DFT results

Calculations on Pd3CuIn2 (P4/mmm) with r²SCAN yield a unit-cell edge length a of 3.272 Å, a length of lattice vector c of 8.967 Å, a crystal density of 10.59 g/cm^3, a mean NN distance of 2.733 Å and a minimum nearest-neighbour distance of 2.692 Å.

Calculations on SnGeTe3 (P-31m) with optB86b-vdW yield an electronic DOS in a window of about ±0.4 eV centered on the Fermi energy of 0.361 states/eV per atom.

Calculations on a neutral Nb self-interstitial in NbMo2ReS8 (Imm2) (24-atom supercell, referenced to the pure elements) with rVV10 (remark: doubtful: the cells may differ in a second way, such as a distortion that only some of them made, so their differences needn't come from the stated change) yield a formation energy of 0.61 eV.

Experiment gives BaEr2NiO5 (Immm) a = 3.747, b = 5.737, c = 11.283 Å (294 K, diffraction, on the paper's own axes). With GGA-PBEsol, we obtain for BaEr2NiO5 (Immm) a unit-cell edge length a of 3.699 Å, a b of 5.690 Å, a length of lattice vector c of 11.15 Å, a crystal density of 8.639 g/cm^3, a mean NN distance of 2.167 Å and a minimum nearest-neighbour distance of 1.850 Å.